formula, space group, system, method, remark, result, measured
monoclinic B2CoNi, No. 12, -, DFT-PBEsol, -, computed electronic band gap 0.00 eV, -
geikielite (magnesium titanium trioxide), -, -, SevenNet-0 (machine-learned potential), -, formation energy from the elements -3.00 eV per atom, "formation enthalpy = -1572.6 kJ/mol, or -3.2598 eV/atom (trigonal, 298 K)"
trigonal ordered GaSe0.75S0.25, No. 156, "neutral antisite Ga on the S sublattice (Ga_S), (0001) biaxial strain ε = -2.4%, 32-atom cell, relative to the pure elements", PBE+D3(BJ), -, defect formation energy 3.29 eV, -
fcc Ir, Fm-3m, "(110) surface, 6.8 Å film", revPBE, -, DOS within ~0.2 eV of E_F 1.553 states/eV per atom, -
ideal beta-cristobalite germanium(IV) oxide, -, -, DFT-PBE, -, cell length a 7.996 angstrom; D_calc 2.719 g cm⁻³; average nearest-neighbour interatomic distance 1.731 angstrom; Ge–neighbour distance averaged over the 4 closest atoms 1.731 angstrom, "GeO2 (amorphous, vitreous): density = 3.637 g/cm³ (298 K)"
tetragonal ordered Zr0.5Ti0.5N, No. 123, "(110) surface plane, slab thickness = 6.6 Å", DFT-PBE, doubtful: it includes the strain energy of another functional's geometry, surface energy γ 1.16 J m-2, -
cubic ClCsO4, -, "(001) surface plane, slab thickness = 16.2 Å", DFT-PBEsol, -, CBM depth below vacuum 1.63 eV, -
FeSi-type ruthenium monosilicide, -, "Ga substituting for Si (Ga_Si), substitution level 1/16", MACE-MPA-0 (machine-learned potential), -, substitution energy E_sub 0.69 eV, -
L10 NiFe, P4/mmm, "(101) surface, 8.2 Å film", r2SCAN+rVV10, -, WF 4.98 eV, -
rhombohedral GeSb2Se2Te2, No. 160, "ultrathin sheet, layer number N = 1", rev-vdW-DF2, doubtful, CBM depth below vacuum 5.22 eV, -
rhombohedral diantimony tritelluride, No. 166, "Cl substituting for Te (Cl_Te) (6-fold site), substitution level 1/21", PBE+D3(BJ), doubtful, substitution energy E_sub -0.56 eV, -
rhombohedral ordered NaTa0.5Nb0.5O3, No. 146, -, mBJ, doubtful, hole eff. mass (directional harmonic avg.) 3.810 mₑ, -
Y2GaAlN4, Cm, -, DFT-PBEsol, -, effective mass of electrons 0.20 mₑ, -
rhombohedral Mo2NbO11Ta, No. 160, -, HSE06@PBE, -, computed smallest direct gap 4.185 eV, -
Hf2ZrTiO8, Pm, "neutral Ti-on-Hf antisite (site 2 of 2), 24-atom cell", DFT-HSE06, -, computed largest energy gap near the Fermi level 4.504 eV; computed energy of the lowest unoccupied state relative to the highest occupied state 4.504 eV, -
cubic ordered BaTe0.25S0.75, No. 221, -, DFT-PBEsol, -, cell volume per atom 34.5 Å³ per atom, -
monoclinic ordered W0.75Mo0.25S1.5Se0.5, No. 8, "ultrathin sheet, 2L", DFT (LDA), doubtful, CBM depth below vacuum 4.63 eV, -
monoclinic ordered Sn0.5Ge0.5S, No. 11, -, rev-vdW-DF2, -, average spacing between adjacent layers 11.02 angstrom, -
CsAgF3, I4/mcm, -, DFT-r2SCAN, -, cell length a 6.349 angstrom; cell parameter along the c axis 8.705 angstrom; D_calc 5.636 g cm⁻³; average nearest-neighbour interatomic distance 2.318 angstrom; min. internuclear distance 2.095 angstrom, "a = 6.489, c = 8.52 Å (powder, X-ray diffraction)"
monoclinic Fe2MnNi3, No. 10, "(001) surface plane, slab thickness = 18.2 Å", DFT-PBEsol, -, magnetic moment 1.57 μ_B/atom, -
orthorhombic sodium iron trifluoride, No. 63, "(110) surface plane, slab thickness = 9.0 Å", r2SCAN+rVV10, doubtful: it includes the strain energy of another functional's geometry, surface energy γ 0.70 J m-2, -
rhombohedral Li2MgMn3O8, No. 166, "neutral antisite Mg on the Mn sublattice (Mg_Mn), periodic cell with 56 atoms", DFT-r2SCAN, -, net spin magnetisation per cell 31 μ_B; maximum local spin moment 2.561 μ_B, -
rhombohedral ordered Ga0.5Al0.5N, No. 166, "(11-20) surface plane, slab thickness = 4.4 Å", DFT (LDA), doubtful: it includes the strain energy of another functional's geometry, surface energy γ 3.01 J m-2, -
trigonal AlGaInP3, No. 156, "(11-20) surface plane, slab thickness = 4.0 Å", DFT-PBEsol, -, computed electronic band gap 1.91 eV, -
Mg2CuAg3, R-3m, -, EAM (force field), -, cell volume per atom 18.5 Å³ per atom, -
NiTi2, Fm-3m, -, DFT-PBE, -, cell length a 5.850 angstrom, -
monoclinic C2KLaO6, No. 8, "(010) surface plane, slab thickness = 10.4 Å", PBE+D4, doubtful: it includes the strain energy of another functional's geometry, surface energy γ 0.45 J m-2, -
Nb2WMo, Cmmm, -, DFT-PBEsol, without LO-TO splitting, maximum zone-center phonon frequency (no LO-TO splitting) 245 cm^-1, -
Zr4Ni3PdSn4, P-43m, -, DFT-r2SCAN, -, bulk elastic modulus 131 GPa, -
tetragonal Br2Cl4CsRbSn, No. 119, -, SevenNet-0 (machine-learned potential), -, cell volume per atom 35.0 Å³ per atom, -
tetragonal tantalum monoarsenide, No. 109, "(100) surface plane, slab thickness = 5.2 Å", DFT-PBE, -, average nearest-neighbour interatomic distance 2.582 angstrom; slab thickness between the outermost nuclei 3.820 angstrom; min. internuclear distance 2.460 angstrom, -
trigonal Li2N2Sn, No. 164, "(11-20) surface plane, slab thickness = 9.8 Å", DFT-r2SCAN, -, CBM depth below vacuum 3.40 eV, -